Computed values

- cristobalite-like BPO4, external pressure of 4.5 GPa: mBJ calculated smallest direct gap 10.61 eV
- AgZnP (F-43m): DFT-PBEsol DOS near E_F (about ±0.2 eV) 0.086 states/eV per atom, elastic stiffness constant C11 117.0 GPa, elastic stiffness constant C12 79.96 GPa, elastic stiffness constant C44 -9.97 GPa
- AlBP2 (P3m1), +3% uniaxial strain along [1-100], other dimensions held: DFT-r2SCAN strain energy 8.750 meV atom⁻¹, uniaxial stress σ (positive in tension) 5.742 GPa
- tetragonal Mo3Al5 (P4/mmm, No. 123): PET-OMat-S (machine-learned potential) cell volume per atom 15.3 A^3/atom
- cubic CdIn2S4 (Fd-3m, No. 227): PET-MAD-S 1.6 (machine-learned potential) isotropic average of the lattice thermal conductivity tensor at room temperature 4.418 W m-1 K-1, mean κ_lat of the monoisotopic crystal at room temperature 4.436 W m-1 K-1
- hexagonal RuIr (P-6m2, No. 187): DFT-r2SCAN cell volume per atom 13.9 A^3/atom
- tetragonal Cd2PbS3 (I-4m2, No. 119), using the Cd2HgS3 cell parameters: PBEsol+D3 calculated smallest direct gap 1.207 eV
- B2 RuAl, +2.4% (001) biaxial strain: optB88-vdW cell volume per atom 13.9 A^3/atom; vs experiment: unstrained RuAl (Pm-3m): volume = 13.39 Å³/atom (diffraction)